Calculated properties

r2SCAN+D4 run on DyOBr (P4/nmm, #129) finished: E_form = -3.30 eV atom⁻¹
HSE run on ScNbO4 (C2) finished: calculated direct band gap = 4.04 eV; vs expt.: ScNbO4 (P2/c): optical gap = 4.8 eV (from a fit with excitons, not a Tauc plot, at room temperature, by diffuse reflectance, on a powder)
r2SCAN+rVV10 run on Li₂ZnSi (P6₃/mmc, #194) finished: E_form = -0.31 eV atom⁻¹
r²SCAN run on Li₂Th(CN₂)₃ (P6₃/mcm, #193) finished: E_form = -0.73 eV atom⁻¹
r²SCAN run on CaZrF₆ (P2₁/m, #11), ISPIN = 1 finished: mean atomic volume = 12.0 Å³ per atom
a learned potential, Reuss's bound at 300 K, on a structure that the potential relaxed and DFT didn't run on ZrC (Fm3̄m, #225) finished: K_R (300 K, MLIP) = 232.6 GPa; vs expt.: bulk modulus = 220 GPa (single crystal, 298 K)
HSE run on Ba2LaTaO6 (C2/m) finished: calculated VBM–CBM gap = 5.12 eV
HSE run on β-BiI (C2/m) finished: calculated direct band gap = 1.19 eV; vs expt.: band gap = 0.09 eV (ARPES)
r²SCAN run on MgSeO₄ (Cmcm, #63) finished: E_form = -1.57 eV atom⁻¹; vs expt.: MgSeO4 (phase not stated): formation enthalpy = -968.51 kJ/mol (298 K)
r²SCAN run on Ca₂MgTl₃ (P4/mmm, #123) finished: α_sol (flat surface) = 23 %, −ε_1/ε_2 at 250 nm = 1.00, R at 250 nm = 58 %, daylight transmittance at a film thickness of 10 nm = 47 %
r²SCAN run on MgZr2CN2 (P-3m1) finished: E_form = -1.36 eV atom⁻¹
GGA-PBEsol run on ScPd₃Au (Cmmm, #65) finished: magnetization M = 0.00 μB/atom
HSE run on 3R-ZrCl₂ finished: calculated direct band gap = 2.04 eV
rev-vdW-DF2 run on CaZnAsI (P-3m1) finished: magnetization M = 0.00 μB/atom
GGA-PBE run on NaGeP (P63mc) finished: mean atomic volume = 22.6 Å³ per atom
r2SCAN, averaged at 300 K run on Zn4Sb2O9 (P-3c1) finished: average hole effective mass = 1.66 m₀
r2SCAN+rVV10 run on KLu₂Te₆ (P4mm, #99) finished: mean atomic volume = 30.8 Å³ per atom
HSE run on Ca5As3H (P63/mcm) finished: mean atomic volume = 22.9 Å³ per atom
LDA run on ThSb₂ (P4/nmm, #129) finished: E_form = -0.81 eV atom⁻¹
DD-r2SCANH run on β-NaN₃ finished: DD-r²SCANH E_g(min. direct) − E_g(fundamental) = 0.53 eV
r²SCAN run on Pt₅Zn₃ (Cmmm, #65) finished: α_sol (flat surface) = 35 %, −ε_1/ε_2 at 532 nm = 0.23, R at 532 nm = 60 %, daylight transmittance at a film thickness of 10 nm = 19 %, polarised reflectance contrast ΔR at 532 nm = 4 points
r2SCAN+rVV10, averaged at 300 K run on Li₄CuCl₃ (Pm3̄m, #221) finished: average hole effective mass = 0.99 m₀
PBEsol with the coupling to phonons run on Sr₃Ag₂O₄Cl₂ (I4/mmm, #139) finished: γ = 3.90 mJ/(mol K²)
r2SCAN+rVV10 run on PdP₄S₆ (F4̄3m, #216) finished: magnetization M = 0.00 μB/atom
r²SCAN run on RbAg₂PO₄ (I4̄2m, #121) finished: E_form = -1.62 eV atom⁻¹
r²SCAN run on Ca₃BiSb (R3̄, #148) finished: E_form = -1.06 eV atom⁻¹
at 0 K, r2SCAN run on Cd₅Ti₇SnO₂₀ (P1, #1) finished: maximum r_ij^S = 33.78 pm/V, maximum n³r (clamped) = 468.0 pm/V, clamped (n³r/ε)_max with ε along the field = 8.10 pm/V
r2SCAN+rVV10 run on Ba₃BiBr₃ (Pm3̄m, #221) finished: magnetization M = 0.00 μB/atom
r2SCAN+rVV10 run on TlHBr2 (I4/mcm) finished: calculated VBM–CBM gap = 2.41 eV
rev-vdW-DF2 run on Mg2P2Se6 (R-3) finished: mean atomic volume = 23.9 Å³ per atom; vs expt.: volume = 23.91 Å³/atom (diffraction)
HSE06 with spin-orbit coupling run on LiYPtGe (F4̄3m, #216) finished: E_g (HSE06+SOC) = 0.11 eV, E_inv (HSE06, negative for inverted bands) = -0.46 eV
r2SCAN+rVV10 run on NaTl₂AlF₆ (Fm3̄m, #225) finished: calculated VBM–CBM gap = 4.83 eV